Simulation summary

r2SCAN+rVV10 with HSE06 band edges run on BiHSe₂O₆ in Cc, monoclinic, point defect Zr(Bi) finished: (+/-) transition level above the valence band = 2.62 eV, (+/-) transition level below the conduction band = 2.26 eV
r2SCAN meta-GGA run on AlPO₄ in P6₂22, hexagonal finished: V/N = 14.2 Å3/atom; vs measured: AlPO4 (P3121): volume 12.86 Å³/atom (diffraction)
r2SCAN with HSE06 band edges run on Y(SeO3)F in P21/m, F on O's site, site 2e at 0.08 0.25 0.48 finished: zero-phonon transition energy for hole capture by the q = -1 defect = 3.25 eV, lattice relaxation energy for hole capture by the -1 charge state = 1.25 eV, average phonon energy for hole capture in charge state -1 = 60 meV, classical hole capture barrier from the configuration coordinate diagram (initial charge -1) = 0.81 eV, Eem (radiative h⁺ capture, initial charge -1) = 2.00 eV, emission bandwidth at room temperature for hole capture by a center of charge -1 = 0.71 eV
r2SCAN with HSE06 band edges run on Hf₂La₂O₇ pyrochlore, point defect Laᵢ (remark: further charges may be stable) finished: zero-phonon transition energy for hole capture by the q = +2 defect = 4.62 eV, lattice relaxation energy for hole capture by the +2 charge state = 0.68 eV, average phonon energy for hole capture in charge state +2 = 65 meV, lower limit on the Huang–Rhys factor for hole capture by a center of charge +2 = 10.5, classical hole capture barrier from the configuration coordinate diagram (initial charge +2) = 5.74 eV, Eem (radiative h⁺ capture, initial charge +2) = 3.94 eV